Q: What does rev-vdW-DF2 give for a neutral O interstitial defect ($\mathrm{O_{i}}$) in PtTe [R-3m, no. 166] (Pt-rich environment, 28 atoms per supercell)?
A: The defect formation enthalpy ΔH$_{f}$ is -0.48 eV.

Q: What does PBE give for the GaAlNAs (11-20) surface [P3m1, no. 156] (t$_{film}$ = 7.0 Å)?
A: The IP is 4.87 eV.

Task: estimate the HSE06@PBE result for SnGeSeTe [P2$_{1}$/m, no. 11].
Answer: calculated minimum direct energy gap 0.877 eV

Q: What does PBE give for TaWS2Se2 [P-6m2] (remark: doubtful: it includes the strain energy of another functional's geometry)?
A: The formation energy from the elements is -0.78 eV atom⁻¹.

Task: estimate the PBE result for a Ge atom occupying a C lattice site (GeC) (next to 2 Nb and 4 Ta) in TaNbCN [Pmm2, no. 25] (on 1 of 8 sublattice sites).
Answer: DOS near E$_{F}$ (about ±0.4 eV) 0.549 states/eV per atom

Q: What does PBEsol give for a Zn atom occupying a Co lattice site (ZnCo) (next to 8 Co and 4 Ir) in IrCo$_{3}$ [Cmmm, no. 65] (4.17% Zn doping)?
A: The lattice constant a is 5.080 Å, the cell parameter along the b axis is 7.088 Å, the unit cell dimension c is 2.569 Å, the average nearest-neighbor distance at the 12-coordinate dopant site is 2.579 Å and the relative change in volume per atom is 0.779 %.

Task: estimate the PBE+D3(BJ) result for Hf$_{3}$S$_{3}$Te$_{2}$Se [C2/m, no. 12].
Answer: V/N 24.3 A^3/atom

Q: What does PET-OMat-S (machine-learned potential) give for luzonite-type In$_{0.25}$Ga$_{0.75}$P?
A: The incompressibility is 69 GPa.

Q: What does PBEsol give for an As atom occupying a Si lattice site (AsSi) in ordered TiSi$_{0.5}$Ge$_{0.5}$ [C2/m, no. 12] (20% As doping)?
A: The lattice constant a is 8.545 Å, the cell parameter along the b axis is 3.630 Å, the unit cell dimension c is 4.512 Å, the average nearest-neighbor distance at the 12-coordinate dopant site is 2.833 Å and the relative change in volume per atom is 1.520 %.

Task: estimate the PBE result for the SrLi$_{4}$CTe (11-20) surface [R3m, no. 160] (t$_{film}$ = 10.6 Å) (remark: doubtful: the cells may differ in a second way, such as a distortion that only some of them made, so their differences needn't come from the stated change).
Answer: γ$_{surf}$ 0.23 J m-2

Task: estimate the PBEsol result for Bi substituting for Te in HgZnSeTe [R3m] (1 in 7).
Answer: substitutional energy 1.13 eV

Q: What does r2SCAN give for Ni4GeSi3 [R3]?
A: The V/N is 11.5 A^3/atom.

Task: estimate the CHGNet 0.3.0 (machine-learned potential) result for the BaMoS$_{3}$ (10-10) surface [P6$_{3}$/mmc, no. 194] (t$_{film}$ = 5.8 Å).
Answer: γ$_{surf}$ 0.13 J m-2

Task: estimate the r2SCAN result for ordered Sn$_{0.5}$Si$_{0.5}$O$_{2}$ [C222$_{1}$, no. 20].
Answer: formation energy from the elements -2.21 eV atom⁻¹

Task: estimate the PBE result for the (100) surface of ZrSiS [P4/nmm] (5.3 Å film).
Answer: calculated band-gap energy 0.00 eV
Measurements on bulk ZrSiS (tetragonal layered, P4/nmm) find a band gap of 0 eV (metallic, no gap).

Q: What does EAM (force field) give for Ni$_{2}$Au [C2/m, no. 12]?
A: The V/N is 13.1 A^3/atom.

Q: What does PBEsol give for a Hg atom occupying a Ga lattice site (HgGa) in Li$_{2}$IrGa [F-43m, no. 216] (on 1 of 8 sublattice sites)?
A: The substitutional energy is 1.42 eV.

Q: What does LDA give for a sheet of TlInAl2Br8 [P-1] (2 layers)?
A: The average electron effective mass is 0.58 m0.

Task: estimate the LDA result for Ti4CN3 [P4/mmm].
Answer: DOS near E$_{F}$ (about ±0.2 eV) 0.395 states/eV per atom

Task: estimate the r²SCAN+D3(BJ) result for a neutral In vacancy (site 4 of 8) in In8TeSSe6 [P3m1] (48-atom cell).
Answer: mean radial displacement of the defect's first coordination shell (positive outward) -0.736 Å and largest host-atom relaxation distance 2.104 Å

Q: What does PBE+D3(BJ) give for Al$_{2}$SbBi [P4mm, no. 99]?
A: The V/N is 26.6 A^3/atom.

Q: What does LDA give for a Sb atom occupying a Sn lattice site (SbSn) in ZrSnO$_{4}$ [Cmmm, no. 65] (on 1 of 4 sublattice sites)?
A: The lattice constant a is 6.768 Å, the cell parameter along the b axis is 6.829 Å, the unit cell dimension c is 3.213 Å, the average nearest-neighbor distance at the 6-coordinate dopant site is 2.083 Å and the relative change in volume per atom is 0.892 %.

Q: What does PBE give for the TiTaSi$_{4}$ (110) surface [F222, no. 22] (t$_{film}$ = 8.3 Å)?
A: The work function is 4.28 eV.

Q: What does PBE give for an Au atom occupying an Ir lattice site (AuIr) in cubic Laves phase SrIr$_{2}$ (on 1 of 16 sublattice sites) (remark: doubtful)?
A: The DOS near E$_{F}$ (about ±0.4 eV) is 0.885 states/eV per atom.

Task: estimate the HSE06@PBE result for the hafnium germanate (100) surface [I-4m2, no. 119] (t$_{film}$ = 3.8 Å).
Answer: calculated band-gap energy 4.97 eV

Task: estimate the MACE-MPA-0 (machine-learned potential) result for the ZnBi (010) surface [Pbca, no. 61] (t$_{film}$ = 4.1 Å).
Answer: γ$_{surf}$ 0.22 J m-2

Q: What does LDA give for GaAl3As3Sb [Cm] (remark: without LO-TO splitting)?
A: The ω$_{max}$(Γ) is 360 cm-1.

Task: estimate the HSE06@PBE result for the (100) surface of InGaP2 [Pmn21] (6.0 Å film).
Answer: electron affinity 4.55 eV

Task: estimate the PBEsol result for the TiBrCl (100) surface [P4/nmm, no. 129] (t$_{film}$ = 4.6 Å).
Answer: net magnetization 0.67 Bohr magnetons per atom

Q: What does r²SCAN+D4 give for a sheet of Hg2AsI [R3m] (1 layer) (remark: doubtful)?
A: The work function is 3.99 eV.

Q: What does HSE06 give for a slab cut parallel to the (001) plane of silicon(IV) oxide (about 8 Å thick, with tin in place of the outermost silicon)?
A: The calculated minimum direct energy gap is 1.617 eV.

Task: estimate the PBEsol result for a Cl atom occupying an O lattice site (ClO) (next to 2 Zn) in Sn$_{3}$ZnO$_{4}$ [Pmm2, no. 25] (on 1 of 16 sublattice sites) (remark: doubtful: it includes the strain energy of another functional's geometry).
Answer: substitutional energy 2.07 eV